Q: What does GGA-PBEsol give for orthorhombic intermetallic WPt2 [Immm, orthorhombic] (at 12 GPa) (remark: without LO-TO splitting)?
A: The ω_max(Γ) is 204 cm-1.

Task: estimate the BEEF-vdW result for orthorhombic Ni4Ca2B4ON [Cmmm, orthorhombic].
Answer: ΔE_f -0.76 eV per atom

Task: estimate the GGA-PBEsol result for orthorhombic intermetallic Ti4Ru3Cu [Pmmm, orthorhombic].
Answer: ΔE_f -0.57 eV per atom

Q: What does r2SCAN+D3(BJ) give for monoclinic BiPTe2S [P2/m, monoclinic]?
A: The average P-site bond length (6 nearest neighbors) is 2.814 angstrom.

Task: estimate the BEEF-vdW result for NaMgAs [P4/nmm].
Answer: average volume per atom 23.4 A^3/atom
In experiments on NaMgAs (P4/nmm), the volume is 23.18 Å³/atom (diffraction).

Task: estimate the r²SCAN result for Fr4Au4SeS3 [Imm2].
Answer: average bond length from S to its 2 closest atoms 2.320 angstrom

Q: What does r2SCAN+D3(BJ) give for MgZn5O6 [P3m1] (remark: doubtful: it includes the strain energy of another functional's geometry)?
A: The ΔE_f is -1.85 eV per atom.

Q: What does r²SCAN give for cubic intermetallic Ti3W [Pm-3n, cubic]?
A: The average volume per atom is 16.6 A^3/atom.